rev-vdW-DF2 gives CrPC (space group R-3m) a density of states within about 0.2 eV of the Fermi energy of 0.665 states/eV per atom.
PBE0 predicts that titanium dioxide (space group P3<sub>2</sub>21) (-0.8% biaxial strain in the (0001) plane) has a computed smallest valence-to-conduction band gap at the same k-point of 5.917 eV. In the lab, unstrained TiO2 (anatase, I41/amd) shows a smallest direct gap of 3.98 eV (experiment quoted from earlier work).
DFT (LDA) predicts that ScGaN<sub>2</sub> (space group P4/mmm) (-1.6% uniaxial strain along [100]) has a computed E<sub>g</sub> of 0.00 eV.
DFT-PBE gives NbCd<sub>3</sub> (space group Pm-3m) a density of states within about 0.2 eV of the Fermi energy of 0.445 states/eV per atom, an average Fermi velocity of 4.587 10⁵ m/s, a VRH shear modulus G of 46.37 GPa, a Hill Young's modulus E<sub>H</sub> of 119.3 GPa, a single-crystal elastic constant C11 of 135.2 GPa and a single-crystal elastic constant C12 of 71.68 GPa.
DFT-PBE predicts that NbW<sub>2</sub> (space group I4/mmm) (+1.6% biaxial strain in the (001) plane) has a softest optical mode frequency at q = 0 (negative if unstable) of 147.2 cm⁻¹.
MACE-MPA-0 (machine-learned potential) gives lithium chromium oxide (space group C2/m) (remark: doubtful) a volume per atom of 9.3 Å3/atom. Experiment gives LiCrO2 (R-3m) a volume of 8.76 Å³/atom (diffraction).
MACE-MPA-0+D3(BJ) (machine-learned potential) predicts that zinc sulfate (space group F-43m) has a longitudinal acoustic velocity (polycrystalline average) of 6.008 km/s, an isotropic aggregate V<sub>S</sub> of 2.063 km/s and a Debye temperature from elastic wave velocities of 255.7 K.
SevenNet-0 (machine-learned potential) gives SrPbHf2O6 (space group P4/mmm) a volume per atom of 14.3 Å3/atom.